NiPd3Si8 [Pm-3m] by DFT (r2SCAN) -> theoretical VBM–CBM gap 0.00 eV
LaRu2SiAs [I4mm] by HISS -> min. optical phonon freq. at Γ (imag. as negative) 124.8 cm-1
beta-cristobalite-type GeO2 [I-42d], uniaxial [001] strain of +1.2% by r2SCAN-L -> V/N 15.9 Å³/atom; vs lab value: unstrained GeO2 (P42/mnm): volume 9.26 Å³/atom (diffraction)
Ag2Zn2AlGaTe6 [P1] by r2SCAN50 -> theoretical direct gap E_g,dir 3.578 eV
TiAuGa2 [P4/mmm], on the lattice of TiAuAl2 by hybrid DFT (HSE06) -> min. optical phonon freq. at Γ (imag. as negative) 87.96 cm-1
HfMoGa [I4mm] by DFT (r2SCAN) -> ρ(300 K) 75.5 micro-ohm cm
BAs [Fm-3m] by DFT (r2SCAN) -> electronic density of states near the Fermi level (within about 0.2 eV) 0.365 states/eV per atom, average Fermi velocity 13.03 10⁵ m/s, relative energy vs. the sphalerite-type polymorph 1035 meV/atom
Ca2Zn3La [P4/mmm] by DFT (LDA) -> E_form -0.24 eV per atom